DFT results

compound, space group, case, theory, remark, result, observed
CsLuCdSe3, Cmcm, -, "r²SCAN with independent particles and HSE06's gap, at 589 nm", -, Δn at 589 nm (for hν < direct Eg) 0.180; refractive index n at 589 nm (below the direct band gap) 2.43, -
trigonal Ga₄Mg₃Se₄S₅, #164, -, DFT-HSE06, -, calculated minimum direct band gap 2.41 eV, -
KLi2PS4, I-42m, -, DFT-r2SCAN, -, calculated minimum direct band gap 2.81 eV, -
cubic diberyllium carbide (Be₂C), #225, -, DFT-HSE06, -, enthalpy of formation -0.3 eV/atom, "formation enthalpy = -117 kJ/mol (at 298 K, by solution calorimetry)"
tetragonal Bi₂BaLi₂, #139, "wavelength: 633, thickness: 10", "r²SCAN, from the optical spectrum", -, free-carrier plasma energy 4.36 eV, -
hexagonal AlCu₂, #189, -, DFT-r2SCAN, -, crystal density 6.84 g cm⁻³; cohesive energy 3.97 eV/atom; electronic density of states at the Fermi level N(EF) 0.249 per eV per atom, -
K2RhP2, Cmcm, -, r²SCAN+rVV10, -, crystal density 3.43 g cm⁻³; formation energy ΔEcp relative to the most competing phases 265 meV/atom; cohesive energy 3.35 eV/atom; electronic density of states at the Fermi level N(EF) 0.43 per eV per atom, -
orthorhombic GaCuCa, #44, -, DFT-r2SCAN, -, "line resistivity at 8 nm linewidth and 300 K (square cross-section, r2SCAN) 34.1 μΩ cm", -
trigonal Cd₂LaSrGe₂, #164, -, DFT-PBEsol, -, "square-wire resistivity ρ (w = 8 nm, T = 300 K) 113.8 μΩ cm", -
monoclinic Be₂NaF₅, #5, -, DFT-r2SCAN, -, electronic part of the relative permittivity (εel) 1.75, -
Nb3O7F, Cmmm, -, DFT-r2SCAN, -, enthalpy of formation -2.9 eV/atom, -
SrMgSi, Pnma, "gap: HSE06, wavelength: 589, thickness: 500", "r²SCAN with independent particles and HSE06's gap, where absorption reaches 1 per μm", "by direct transitions alone, 0.21 eV above the indirect gap", absorption onset (α = 1 μm⁻¹) 0.57 eV, -
monoclinic molybdenum(IV) oxide, -, -, DFT-PBEsol, -, crystal density 6.53 g cm⁻³; electronic density of states at the Fermi level N(EF) 0.18 per eV per atom, density = 6470 kg/m³ (298 K)
hexagonal potassium tetrahydridoborate (KBH₄), #186, -, DFT-HSE06, -, calculated band gap Eg 7.4 eV, -
hexagonal CuBa₂AsF₂, #194, -, DFT-r2SCAN, -, crystal density 5.56 g cm⁻³; formation energy ΔEcp relative to the most competing phases 28 meV/atom; cohesive energy 4.62 eV/atom, -
tetragonal RhMg₂H₂, #139, -, "a learned potential, on a structure that the potential relaxed and DFT didn't", -, "volume of the MLFF-optimized structure without DFT optimization 11.01 A^3/atom; energy of formation ΔEf from a machine-learned interatomic potential at the geometry optimized with that potential rather than DFT -0.101 eV/atom; ΔE_MLIP vs. competing phases (MLIP-relaxed, not DFT-relaxed) 277 meV/atom", -
alpha-quartz-type gallium(III) arsenate, #152, -, r²SCAN+rVV10, -, net magnetic moment μ 0.0 μ_B/atom, -
tetragonal BiPtBa₄P, #123, -, DFT-r2SCAN, -, crystal density 6.22 g cm⁻³; formation energy ΔEcp relative to the most competing phases 65 meV/atom; cohesive energy 3.85 eV/atom, -
SrCa3SnS5, P1, -, DFT-r2SCAN, -, enthalpy of formation -2.0 eV/atom, -
orthorhombic CdClF, #62, -, the Bethe-Salpeter equation (on r²SCAN's bands), -, S1 exciton binding energy (BSE) 0.441 eV, -
orthorhombic AlHF₄, #66, -, DFT-r2SCAN, -, net magnetic moment μ 0.0 μ_B/atom, -
tetragonal CsYCN₂F₂, #129, -, DFT-r2SCAN, -, net magnetic moment μ 0.0 μ_B/atom, -
NaBaCoH6, P63mc, -, DFT-r2SCAN, -, calculated band gap Eg 2.5 eV, -
trigonal Pt₃Bi₂Se₆, #156, -, DFT-r2SCAN, -, calculated band gap Eg 0.1 eV, -
Mg6PdAl2, P-62m, compare: mixture, RPBE against the same mixture, -, RPBE formation energy with respect to the mixture of competing phases 49 meV/atom, -
orthorhombic Pt₃GeSi₅, #44, -, DFT-r2SCAN, -, V/N 16 A^3/atom, -
trigonal PbGe₂Br₃Cl₃, #157, -, rev-vdW-DF2, -, crystal density 4.47 g cm⁻³; formation energy ΔEcp relative to the most competing phases 34 meV/atom, -
zircon-type YAsO4, I41/amd, -, DFT-r2SCAN, -, electronic part of the relative permittivity (εel) 3.34; min. optical phonon freq. (Γ point) 94 cm-1; maximum phonon frequency ω_max at Γ (with NAC) 933 cm-1, -
Ti₂CF₂ MXene, -, -, "r²SCAN+rVV10, for the best-conducting or the mean polarisation", -, Epl of the lowest plasmon mode (best-conducting or average polarization) 7.81 eV, -
orthorhombic Ni₂La₂Br, #40, -, DFT-PBEsol, -, net magnetic moment μ 0.0 μ_B/atom, -
cubic ZnAuMn₂, #225, "double counting: fixed, kelvin: 600", PBEsol+DMFT at 600 K with a fixed double counting, -, relative DMFT spectral weight of the magnetic ions at the poorer gap edge (taken as 0 for no gap or a gap set by a wide band) 0.0 %, -
monoclinic KNaI₂O₆, #4, -, DD-r²SCANH with spin-orbit coupling, -, "smallest vertical gap relative to the band gap Eg, both from DD-r2SCANH 0.07 eV", -